First-principles data

DFT (PBEsol) gives H₆LuNaRu [F-43m, no. 216] (+4.5% shear strain between [110] and [001]) an energy relative to the unstrained structure of 2.901 meV atom⁻¹ and a τ of 2.323 GPa.
r2SCAN meta-GGA predicts that GeSc₃Se₂ [Immm, no. 71] (+1.5% uniaxial strain along [100]) has a wavenumber of the lowest-lying optical phonon at the Brillouin zone centre (negative if imaginary) of 112.5 1/cm.
RPA@r2SCAN predicts that ZrTe [P-6m2] has an enthalpy of formation of -1.06 eV per atom.
r2SCAN meta-GGA predicts that BaLi₂Ni₃ [P6/mmm, no. 191] (on the lattice of BaNi3Zn2) has a basal-plane ρλ of 17.95 10⁻¹⁶ Ω m² and a ρλ along the c-axis of 47.15 10⁻¹⁶ Ω m².
mBEEF predicts that AgC₂K [P4/mmm, no. 123] has a mean atomic volume of 24.6 Å3/atom.
N12 gives AlBi₂Ga₅P₄ [Pmm2, no. 25] a density of states within about 0.4 eV of the Fermi energy of 0.066 states/eV per atom.
WC gives V7Al [Cmmm] a density of states within about 0.2 eV of the Fermi energy of 1.250 states/eV per atom.
mBEEF gives Cu₂Ta₃ [I4/mmm, no. 139] a mean atomic volume of 15.1 Å3/atom.
r2SCAN meta-GGA predicts that GaAlInB2N5 [Cm] (-0.8% biaxial strain in the (001) plane) has a total (electronic + ionic) dielectric constant of 15.0.
DFT-LDA gives CaCu₂Se₄Si [I-42m, no. 121] (remark: without LO-TO splitting) an ω_max(Γ) of 415 1/cm.
DFT (PBEsol) gives I₆LiNaZn₂ [Cm, no. 8] a Debye temperature from elastic constants of 124.4 K.
DFT (PBEsol) gives MnMo₂W [Imm2, no. 44] a density of states within about 0.4 eV of the Fermi energy of 1.069 states/eV per atom and a Γ-point frequency of the computational cell's topmost phonon branch of 259.9 1/cm.
SCAN predicts that B₃N₂Sb [P3m1, no. 156] has a density of states within about 0.2 eV of the Fermi energy of 0.146 states/eV per atom.
DFT (PBEsol) gives CaCuAl4Ge2 [R-3m] a bulk modulus B0 of 72 GPa.
SCAN predicts that Cu₃Ru₅ [P-6m2, no. 187] has a density of states within about 0.2 eV of the Fermi energy of 0.680 states/eV per atom.
PET-OMat-S (machine-learned potential) gives BaBiO₆SrV [R3, no. 146] a mean atomic volume of 15.3 Å3/atom.
r2SCAN+rVV10 gives Cd2HgS2Te [I-4m2] an electron effective mass m* of 0.07 m_0.
r2SCAN meta-GGA gives CGaNW [P3m1, no. 156] a density of states within about 0.2 eV of the Fermi energy of 0.225 states/eV per atom, a mean Fermi velocity ⟨vF⟩ of 4.668 10⁵ m/s, a Drude plasma energy ħω_p averaged over directions of 3.383 eV, an unscreened plasma energy in the basal plane of 3.264 eV, a Drude ħω_p (c-axis component) of 3.611 eV and a product of resistivity and electron mean free path, averaged over directions of 22.36 10⁻¹⁶ Ω m².
HSEsol+SOC predicts that BaNi₄Si₄Sr₃ [I4mm, no. 107] (at 2 GPa) has a calculated band gap of 0.00 eV.
DFT (PBEsol) gives Al₄S₂SiSn [I-4, no. 82] (remark: doubtful) a one-third of the trace of the high-frequency dielectric tensor of 12.00 and a long-wavelength index of refraction (isotropic average) of 3.464.
PET-MAD-S 1.6 (machine-learned potential) gives Be₂Cd₂STe₃ [P3m1, no. 156] (remark: doubtful: the cell is unstable against strain in DFT) an elastic stiffness c11 of 16.71 GPa, an elastic stiffness c12 of 81.38 GPa, an elastic stiffness c13 of 31.84 GPa, an elastic stiffness c33 of 114.6 GPa and an elastic stiffness c44 of 13.82 GPa.
PET-MAD-S 1.6+D3(BJ) (machine-learned potential) gives Br₂F₄GeRb₂ [I4/mmm, no. 139] (+2.25% biaxial strain in the (100) plane, other dimensions held) an energy relative to the unstrained structure of 3.246 meV atom⁻¹ and an average in-plane stress (tensile positive) of 0.888 GPa.
DFT (PBEsol) gives AlMn₃ [Fm-3m, no. 225] (remark: not the ground state) a wavenumber of the lowest-lying optical phonon at the Brillouin zone centre (negative if imaginary) of 190.6 1/cm.
DFT (PBEsol) predicts that AgZr₃ [I4/mmm, no. 139] (remark: without LO-TO splitting) has an ω_max(Γ) of 192 1/cm.
r2SCAN meta-GGA gives D1a MoNi₄ a mean atomic volume of 11.3 Å3/atom. Experimentally, MoNi4 (I4/m) has a volume of 11.66 Å³/atom (diffraction).
DFT (PBEsol) predicts that C₂MoTa [P-6, no. 174] has a density of states within about 0.4 eV of the Fermi energy of 0.408 states/eV per atom, an arithmetic mean of the Voigt and Reuss shear moduli of 131.1 GPa, an aggregate Young's modulus Y (VRH) of 343.1 GPa, an elastic stiffness c11 of 444.9 GPa, an elastic stiffness c12 of 225.0 GPa and an elastic stiffness c13 of 179.9 GPa.
r2SCAN meta-GGA gives Nb₃Rh [Fm-3m, no. 225] a mean atomic volume of 16.7 Å3/atom. Experiment gives Nb3Rh (Pm-3n) a volume of 16.73 Å³/atom (diffraction).
MACE-MPA-0 (machine-learned potential) gives HfN₂O₄TiY₂ [C2, no. 5] a bulk modulus B0 of 184 GPa.
r2SCAN meta-GGA gives SrCaSi [P42/mmc] a unit-cell parameter a of 5.246 angstrom, a c-axis length of 7.405 angstrom, a volumetric mass density of 2.539 g/cm³ and an average nearest-neighbor distance of 3.210 angstrom.
DFT (PBEsol) gives ordered NiGe₀.₅Si₀.₅ [Pmn2₁, no. 31] a bulk modulus B0 of 169 GPa.
PET-MAD-S 1.6 (machine-learned potential) gives AlSb [F-43m] (-2.4% biaxial strain in the (001) plane) an energy relative to the unstrained structure of 8.102 meV atom⁻¹ and an average in-plane stress (tensile positive) of -1.874 GPa.
HSE12s gives CaPPt [P-6m2, no. 187] a density of states within about 0.2 eV of the Fermi energy of 0.325 states/eV per atom and a mean Fermi velocity ⟨vF⟩ of 8.419 10⁵ m/s.